Simulation summary

Compound  Symmetry  Case  Theory  Remark  Result  measured
trigonal AgBiSe2 (silver bismuth diselenide)  P3m1  -  PET-OMat-S (machine-learned potential)  doubtful: it includes the strain energy of another functional's geometry  enthalpy of formation -0.13 eV per atom  AgBiSe2 (P-3m1): formation enthalpy = -0.244 eV/atom (298 K, EMF)
WMo2Si6  C222  +1% biaxial strain in the (010) plane  PBEsol  -  strain energy E_s 4.105 meV per atom; average in-plane stress (tensile positive) 5.138 GPa  -
Pd (palladium)  -  -  r²SCAN  -  mean atomic volume 14.9 Å^3/atom  volume = 14.75 Å³/atom (diffraction)
TaNO  C2/m  +0.8% uniaxial strain along [100]  PBEsol  doubtful  harmonic mean of the directional hole effective masses 1.085 m0  -
trigonal Al2Y3InN6  P3m1  -  SevenNet-0 (machine-learned potential)  -  B_0 122 GPa  -
triclinic AlGa2InSb4  P1  P1 site ordering, fraction of unlike pairs = 67%  r²SCAN  -  ΔE vs. Cm order -0.322 meV per atom  -
Ruddlesden-Popper Fe2Sr3O6  -  -  rigid-ion Morse (force field)  -  mean atomic volume 13.9 Å^3/atom  -
monoclinic PtMnS2  C2/m  -  PBE  -  calculated density 7.170 g/cc; mean distance to the closest neighbouring atom 2.394 Å; unit-cell parameter a 7.450 Å; b-axis lattice constant 3.584 Å; lattice parameter c 5.937 Å; conventional unit-cell parameter β 113.4 deg  -
orthorhombic ordered TiGa0.5Al0.5  Cmmm  -  LDA  -  density of states N(E) averaged over approximately E_F ± 0.2 eV 0.841 states/eV per atom; mean Fermi velocity ⟨v_F⟩ 3.196 10⁵ m/s  -
monoclinic FeKSe2  C2/c  -  r²SCAN  -  highest spin moment of any atom 3.334 μ_B  ordered moment = 3 μB (powder, for Fe, neutron diffraction)
WTeSO9  P3m1  -  PBE  -  mean atomic volume 12.2 Å^3/atom  -
gamma-titanium monohydride  P42/mmc  -  PBE  -  density of states N(E) averaged over approximately E_F ± 0.2 eV 0.583 states/eV per atom; mean Fermi velocity ⟨v_F⟩ 2.431 10⁵ m/s  -
orthorhombic Co2VTiSi2  Pmc21  -  PET-OMat-S (machine-learned potential)  -  enthalpy of formation -0.71 eV per atom  -
Zr2InS3  P-3m1  -  MACE-MPA-0 (machine-learned potential)  -  mean atomic volume 21.3 Å^3/atom  -
rhombohedral Al2GaInO6  R3  [0001] axis strained uniaxially by -2%  RPBE  -  strain energy E_s 3.509 meV per atom; axial stress under uniaxial loading (tensile positive) -5.430 GPa  -
hexagonal VTaN2  P-6m2  -  r²SCAN  -  unit-cell parameter a 2.857 Å; lattice parameter c 5.524 Å; calculated density 11.05 g/cc; mean distance to the closest neighbouring atom 2.128 Å; shortest center-to-vertex distance in the V coordination polyhedron 2.103 Å; distance from V to its farthest first-shell neighbor 2.103 Å  -
NiCu2  Fm-3m  -  r²SCAN  -  G_H 3.50 GPa; Hill-averaged Young's modulus 10.42 GPa; single-crystal elastic constant C11 141.2 GPa; single-crystal elastic constant C12 132.3 GPa; single-crystal elastic constant C44 2.97 GPa; Poisson's ratio (Hill) 0.487  -
wurtzite aluminum monophosphide  P63mc  -  PBE+D3  -  harmonic mean of the directional hole effective masses 0.441 m0  -
InGaAl4P6  C222  -0.75% uniaxial strain along [010]  GFN1-xTB (tight binding)  -  strain energy E_s 0.239 meV per atom; axial stress under uniaxial loading (tensile positive) -0.451 GPa  -
ordered W0.5Mo0.5O3  -  2D form, biaxially strained in plane by +3%  LAK  doubtful  E_vac − E_VBM 8.04 eV  -
orthorhombic BaGe (barium monogermanide)  Cmcm  -  r²SCAN  -  mean atomic volume 33.1 Å^3/atom  volume = 32.45 Å³/atom (diffraction)
trigonal Hf4SSe6Te  P3m1  -  rev-vdW-DF2  -  mean atomic volume 25.5 Å^3/atom  -
hexagonal Ru (elemental ruthenium)  P63/mmc  -  GFN1-xTB (tight binding)  without LO-TO splitting  highest phonon wavenumber at q = 0 (without LO–TO splitting) 180 1/cm  -
rhombohedral ZrSi6C4Ge3  R3m  -  MACE-MPA-0 (machine-learned potential)  without LO-TO splitting  highest phonon wavenumber at q = 0 (without LO–TO splitting) 803 1/cm  -
orthorhombic WVTaN3  Amm2  [001] axis strained uniaxially by -2.4%  PBEsol  -  density of states N(E) averaged over approximately E_F ± 0.2 eV 0.390 states/eV per atom; strain energy E_s 10.71 meV per atom; axial stress under uniaxial loading (tensile positive) -14.80 GPa  -
ZnSn3O4  -  2D form, biaxially strained in plane by +3%  PBEsol  -  mean distance to the closest neighbouring atom 2.106 Å; out-of-plane distance between the outermost atoms 2.303 Å; shortest center-to-vertex distance in the Sn coordination polyhedron 2.214 Å; distance from Sn to its farthest first-shell neighbor 2.306 Å  -
tetragonal AlGa2Sb3  I-4m2  -1% isotropic strain within the (001) plane  HSE06@PBE  -  computed band-gap energy 1.16 eV  -
orthorhombic MoVGeSi3  Amm2  at 1.5 GPa  optB88-vdW  -  density of states N(E) averaged over approximately E_F ± 0.2 eV 0.367 states/eV per atom  -
Zr6C5N  C2/m  -  LDA  -  mean atomic volume 12.4 Å^3/atom  -
trigonal AlGaIn6N8  P3m1  -1.5% isotropic strain within the (0001) plane  LDA  -  computed band-gap energy 0.44 eV  -
Zr3HfO8  P4/mmm  at 3 GPa  LDA  -  computed direct band gap 3.427 eV  -
monoclinic HfCrAgS4  P2/m  [100] axis strained uniaxially by +0.8%  PET-OMat-S (machine-learned potential)  -  strain energy E_s 0.381 meV per atom; axial stress under uniaxial loading (tensile positive) 0.747 GPa  -